Formula, Space group, System, measured, Method, Result
SrRu₂Ga₃, P6/mmm, with the lattice vectors of CaRu₂Ga₃, -, GGA-PBEsol, calculated band gap 0.00 eV
Pt₂Cu₅Ni, I4/mmm, +2% (100) biaxial strain, -, HSEsol, calculated band gap 0.00 eV
ZrMoSi, P6̄2m, -, -, r²SCAN, formation energy -0.67 eV per atom
LuAsO4, I41/amd, at 6 GPa, -, r²SCAN, lowest optical phonon at the zone centre (negative if imaginary) 50.74 cm⁻¹; mean electronic relative permittivity 3.454; long-wavelength refractive index (mean over directions) 1.859; birefringence (extraordinary less ordinary index) 0.109
In₂Al₃As₃P₂, R3m, pressure: 1.5 GPa, -, GGA-PBEsol, lowest optical phonon at the zone centre (negative if imaginary) 39.68 cm⁻¹; mean electronic relative permittivity 10.05; long-wavelength refractive index (mean over directions) 3.170
TaOsRh₂, P4/mmm, -, -, MACE-MPA-0 (machine-learned potential), bulk modulus 302 GPa
Ga₃AlBi₃As, Pm, with the lattice vectors of Ga₃AlSb₃As, -, GGA-PBEsol, density of states within about 0.2 eV of the Fermi level 0.072 states/eV per atom
Te, P3₁21, under uniaxial strain of -1% in the [0001] direction, unstrained Te (P3221): volume 33.77 Å³/atom (diffraction), HSE, volume 36.7 Å³ per atom